{"formula": "O₆SSb₂", "sg": "#15", "xc": "r2SCAN", "cell length a [angstrom]": 13.25, "volumetric mass density [g/cm³]": 4.809, "mean nearest-neighbour distance [angstrom]": 1.703, "lattice angle β of the conventional cell [°]": 112.1, "shortest center-to-vertex distance in the Sb coordination polyhedron [angstrom]": 1.982, "first-shell Sb bond distance (max.) [angstrom]": 2.154, "expt.": "O6SSb2 (phase not stated): density 4.89 g/cm³ (298 K)"}
{"formula": "WTiSi3C5", "sg": "P3m1", "case": "-2.4% uniaxial strain along [11-20]", "xc": "r2SCAN", "cell length a [angstrom]": 3.130, "c-axis lattice parameter [angstrom]": 13.51, "volumetric mass density [g/cm³]": 5.539}
{"formula": "wurtzite-derived MoN₄Zn₃", "xc": "r2SCAN", "cell length a [angstrom]": 6.499, "lattice parameter b [angstrom]": 5.622, "c-axis lattice parameter [angstrom]": 5.296, "volumetric mass density [g/cm³]": 5.974, "mean nearest-neighbour distance [angstrom]": 1.922, "expt.": "a = 6.549, b = 5.673, c = 5.311 Å (295 K, diffraction, on the paper's own axes)"}
{"formula": "SnTeTl₂", "sg": "#122", "xc": "r2SCAN", "cell length a [angstrom]": 6.745, "c-axis lattice parameter [angstrom]": 13.82, "volumetric mass density [g/cm³]": 6.922, "mean nearest-neighbour distance [angstrom]": 2.903}
{"formula": "AlScN2", "sg": "C2/m", "case": "-1.5% biaxial strain in the (100) plane", "xc": "r2SCAN", "cell length a [angstrom]": 15.80, "lattice parameter b [angstrom]": 2.987, "c-axis lattice parameter [angstrom]": 5.207, "volumetric mass density [g/cm³]": 4.279, "mean nearest-neighbour distance [angstrom]": 2.091, "shortest center-to-vertex distance in the Al coordination polyhedron [angstrom]": 2.030}
{"formula": "Al₆BGaN₈", "sg": "#216", "xc": "r2SCAN", "cell length a [angstrom]": 8.610, "volumetric mass density [g/cm³]": 3.689, "mean nearest-neighbour distance [angstrom]": 1.807, "shortest center-to-vertex distance in the Ga coordination polyhedron [angstrom]": 1.903, "first-shell Ga bond distance (max.) [angstrom]": 1.903}
{"formula": "NbRu3", "sg": "P63/mmc", "xc": "r2SCAN", "cell length a [angstrom]": 5.551, "c-axis lattice parameter [angstrom]": 4.353, "volumetric mass density [g/cm³]": 11.32, "mean nearest-neighbour distance [angstrom]": 2.701, "shortest Ru nearest-neighbor distance [angstrom]": 2.699}
{"formula": "AlSb", "sg": "F-43m", "case": "at 3 GPa", "xc": "r2SCAN", "cell length a [angstrom]": 6.085, "volumetric mass density [g/cm³]": 4.385, "mean nearest-neighbour distance [angstrom]": 2.635, "shortest center-to-vertex distance in the Al coordination polyhedron [angstrom]": 2.635, "first-shell Al bond distance (max.) [angstrom]": 2.635, "relative volume change [%]": -4.713, "expt.": "AlSb (F-43m) at ambient pressure: density 4.26 g/cm³ (300 K); AlSb (sphalerite, F-43m) at ambient pressure: a = 6.136 Å (298 K)"}
{"formula": "In₂S₈Zn₅", "sg": "#119", "xc": "r2SCAN", "cell length a [angstrom]": 7.688, "c-axis lattice parameter [angstrom]": 10.97, "volumetric mass density [g/cm³]": 4.164, "mean nearest-neighbour distance [angstrom]": 2.335, "average distance d_avg from Zn to the 4 nearest atoms [angstrom]": 2.352}
{"formula": "aluminum orthophosphate", "sg": "#4", "case": "biaxially strained by -2.4% in the (001) plane", "xc": "HSE06", "cell length a [angstrom]": 4.960, "lattice parameter b [angstrom]": 8.247, "c-axis lattice parameter [angstrom]": 5.129, "volumetric mass density [g/cm³]": 2.198, "mean nearest-neighbour distance [angstrom]": 1.554, "shortest center-to-vertex distance in the Al coordination polyhedron [angstrom]": 1.722, "expt.": "unstrained AlPO4 (phase not stated): density 2566 kg/m³ (298 K)"}
{"formula": "Ce₄Ge₃Mn₄Si", "sg": "#107", "case": "at p = 20 GPa", "xc": "r2SCAN", "cell length a [angstrom]": 5.689, "c-axis lattice parameter [angstrom]": 12.10, "volumetric mass density [g/cm³]": 8.706, "mean nearest-neighbour distance [angstrom]": 2.462, "shortest center-to-vertex distance in the Si coordination polyhedron [angstrom]": 2.292, "first-shell Si bond distance (max.) [angstrom]": 2.292}
{"formula": "InSbSeTe₂", "sg": "#8", "xc": "rVV10", "cell length a [angstrom]": 7.403, "lattice parameter b [angstrom]": 4.277, "c-axis lattice parameter [angstrom]": 10.11, "volumetric mass density [g/cm³]": 6.106, "mean nearest-neighbour distance [angstrom]": 2.960, "average distance d_avg from In to the 6 nearest atoms [angstrom]": 2.980}
{"formula": "MgMoRh₂", "sg": "#65", "xc": "r2SCAN", "cell length a [angstrom]": 4.036, "lattice parameter b [angstrom]": 4.044, "c-axis lattice parameter [angstrom]": 7.198, "volumetric mass density [g/cm³]": 9.219, "mean nearest-neighbour distance [angstrom]": 2.693, "average distance d_avg from Mo to the 12 nearest atoms [angstrom]": 2.742}
{"formula": "NaBiSSe", "sg": "R3m", "xc": "r2SCAN", "cell length a [angstrom]": 4.118, "c-axis lattice parameter [angstrom]": 20.67, "volumetric mass density [g/cm³]": 5.627, "mean nearest-neighbour distance [angstrom]": 2.894}
{"formula": "KNa₂O₃PS", "sg": "#8", "case": "biaxially strained by -1.5% in the (001) plane", "xc": "r2SCAN", "cell length a [angstrom]": 7.557, "lattice parameter b [angstrom]": 7.784, "c-axis lattice parameter [angstrom]": 5.504, "volumetric mass density [g/cm³]": 2.532, "mean nearest-neighbour distance [angstrom]": 1.949, "shortest center-to-vertex distance in the O coordination polyhedron [angstrom]": 1.534}
{"formula": "AlAs₂Ga", "sg": "#156", "case": "biaxially strained by +1% in the (0001) plane", "xc": "r2SCAN", "cell length a [angstrom]": 4.040, "c-axis lattice parameter [angstrom]": 6.564, "volumetric mass density [g/cm³]": 4.413, "mean nearest-neighbour distance [angstrom]": 2.467, "shortest center-to-vertex distance in the Al coordination polyhedron [angstrom]": 2.466, "first-shell Al bond distance (max.) [angstrom]": 2.471}
{"formula": "Cl₃I₃La₂", "sg": "#174", "xc": "PBEsol", "cell length a [angstrom]": 7.997, "c-axis lattice parameter [angstrom]": 4.448, "volumetric mass density [g/cm³]": 5.155, "mean nearest-neighbour distance [angstrom]": 3.072}
{"formula": "Mg₆NSi₂", "sg": "#225", "xc": "r2SCAN", "cell length a [angstrom]": 8.445, "volumetric mass density [g/cm³]": 2.383, "mean nearest-neighbour distance [angstrom]": 2.283}
{"formula": "AlGa₂N₄Sc", "sg": "#25", "xc": "r2SCAN", "cell length a [angstrom]": 3.220, "lattice parameter b [angstrom]": 6.535, "c-axis lattice parameter [angstrom]": 4.503, "volumetric mass density [g/cm³]": 4.686, "mean nearest-neighbour distance [angstrom]": 1.937}
{"formula": "Be₂CdHgSe₄", "sg": "#82", "xc": "r2SCAN", "cell length a [angstrom]": 5.737, "c-axis lattice parameter [angstrom]": 10.82, "volumetric mass density [g/cm³]": 6.032, "mean nearest-neighbour distance [angstrom]": 2.352}
{"formula": "Al₂InN₃", "sg": "#119", "case": "biaxially strained by +0.5% in the (001) plane", "xc": "r2SCAN", "cell length a [angstrom]": 3.243, "c-axis lattice parameter [angstrom]": 13.70, "volumetric mass density [g/cm³]": 4.858, "mean nearest-neighbour distance [angstrom]": 1.948, "shortest center-to-vertex distance in the In coordination polyhedron [angstrom]": 2.138, "first-shell In bond distance (max.) [angstrom]": 2.138}
{"formula": "AlNbNiRu", "sg": "#119", "case": "at p = 8 GPa", "xc": "r2SCAN", "cell length a [angstrom]": 3.967, "c-axis lattice parameter [angstrom]": 6.873, "volumetric mass density [g/cm³]": 8.587, "mean nearest-neighbour distance [angstrom]": 2.624, "shortest center-to-vertex distance in the Ni coordination polyhedron [angstrom]": 2.624, "first-shell Ni bond distance (max.) [angstrom]": 2.805}
{"formula": "tetragonal Fe2B", "sg": "I4/mcm", "case": "at 4 GPa", "xc": "r2SCAN", "cell length a [angstrom]": 5.062, "c-axis lattice parameter [angstrom]": 4.214, "volumetric mass density [g/cm³]": 7.537, "mean nearest-neighbour distance [angstrom]": 2.142, "shortest center-to-vertex distance in the Fe coordination polyhedron [angstrom]": 2.160, "first-shell Fe bond distance (max.) [angstrom]": 2.702, "expt.": "Fe2B (CuAl2 type, I4/mcm) at ambient pressure: a = 5.109, c = 4.248 Å; Fe2B (I4/mcm) at ambient pressure: density 7.43 g/cm³"}
{"formula": "CdZn3S4", "sg": "Amm2", "case": "-0.8% biaxial strain in the (001) plane", "xc": "r2SCAN", "cell length a [angstrom]": 3.853, "lattice parameter b [angstrom]": 7.741, "c-axis lattice parameter [angstrom]": 11.17, "volumetric mass density [g/cm³]": 4.354, "mean nearest-neighbour distance [angstrom]": 2.354, "shortest center-to-vertex distance in the Cd coordination polyhedron [angstrom]": 2.484}